Simulation summary

With DFT (LDA), we obtain for a two-dimensional crystal of SeTa2Te2 (space group C2/m) (N = 2 layers) an electronic density of states near the Fermi level (within about 0.2 eV) of 0.407 states/eV per atom.
With PBEsol+D3(BJ)-ATM, we obtain for a (0001) slab of Cu3Si (tricopper silicide) (space group P63/mmc) (4.1 Å thick layer) a surface energy of 2.0 J/m^2.
Calculations on Ca4GeTe5 (space group I4) with PET-OMAD-S (machine-learned potential) yield a C44 of 16.68 GPa, a highest Γ-point phonon frequency of the simulation cell of 185.6 cm⁻¹, a νH of 0.226, a longitudinal sound speed in the polycrystalline material of 3.856 km s⁻¹, a polycrystalline transverse sound velocity of 2.295 km s⁻¹ and a Debye temperature ΘD from the average sound velocity of 242.4 K.
With PET-MAD-S 1.6 (machine-learned potential), we obtain for TiGe2 (titanium digermanide) (space group P6222) a formation energy of -0.4 eV atom⁻¹.
With DD-r²SCANH, we obtain for an Y_Ca center in CaTiF6 (calcium hexafluorotitanate) (space group C2/m) (1/4 substitution) (remark: doubtful: the k-mesh, or the interpolation on it, may be too coarse) a calculated maximum gap around the Fermi energy of 6.950 eV and a calculated energy gap between occupied and unoccupied states of 0.000 eV.
Calculations on Ca substituting for Sr in Sr2Ir3CuGa4 (space group P-4m2) (25% Ca) with DFT (r2SCAN) yield an electronic density of states near the Fermi level (within about 0.4 eV) of 0.436 states/eV per atom.
With hybrid DFT (HSE06), we obtain for MnB2 (space group P6/mmm) an electronic density of states near the Fermi level (within about 0.4 eV) of 0.064 states/eV per atom and a maximum spin magnetic moment on a single atom of 3.257 μ_B. In experiments on it, the ordered moment is 2.6 μB (powder, for Mn, neutron diffraction).
Calculations on the (100) surface of SiSn (space group Pmna) (8.3 Å film, hydrogen-capped) with hybrid DFT (HSE06) (remark: doubtful: it includes the strain energy of another functional's geometry) yield a surface energy referenced to the bulk and molecular H2 of 0.122 J/m^2.
With DFT (r2SCAN), we obtain for a Zn_Ga center in Cr6GaGe (space group Pm-3) (1/4 substitution) a lattice parameter a of 4.547 angstrom, a ⟨d⟩ from the doped site to its 12 NNs of 2.536 angstrom and a relative change in mean atomic volume of -0.151 %.
With hybrid DFT (HSE06), we obtain for a neutral Mn-on-Se antisite in MnNiSe2O8 (space group P-3m1) (36-atom cell) (remark: not the ground state; doubtful: the run may have ended in a false, metastable or unconverged electronic or spin state) a calculated maximum gap around the Fermi energy of 1.944 eV, a calculated energy gap between occupied and unoccupied states of 1.944 eV and a net spin magnetic moment per cell of 20 μ_B.
Calculations on an Y_Zr center in Ba3O9TaZr2 (space group P-3m1) (1/4 substitution) with DFT (r2SCAN) yield an electronic density of states near the Fermi level (within about 0.4 eV) of 0.147 states/eV per atom.
With hybrid DFT (HSE06), we obtain for a two-dimensional crystal of AsS6Sb3 (remark: doubtful: it relaxed to a cell whose proportions differ from the given one's by over 8%) a calculated maximum gap around the Fermi energy of 1.696 eV and a calculated energy gap between occupied and unoccupied states of 1.696 eV.
With r²SCAN+SOC, we obtain for Bi4Sc4Se3Te (space group I4mm) an electronic density of states near the Fermi level (within about 0.4 eV) of 0.299 states/eV per atom.
With DFT (LDA), we obtain for a Ge_Al center in AlC2Nb4P (space group P-6m2) (1/4 substitution) (remark: doubtful: it includes the strain energy of another functional's geometry) a substitution energy E_sub of -0.1 eV.
With DFT-PBEsol, we obtain for Co3Hg2ZnZr3 (space group Amm2) a density of 10.44 g cm⁻³, an average nearest-neighbour interatomic distance of 2.559 angstrom, a lattice parameter a of 3.342 angstrom, a b of 12.14 angstrom, a lattice parameter c of 7.189 angstrom and a mean interatomic distance between zinc and its 12 nearest neighbouring atoms of 2.801 angstrom.
Calculations on the (110) surface of MnFe3PtNi3 (space group P4mm) (7.3 Å film) with DFT (r2SCAN) yield an average nearest-neighbour interatomic distance of 2.454 angstrom, a slab thickness between the outermost nuclei of 6.214 angstrom and a minimum nearest-neighbour distance of 2.381 angstrom.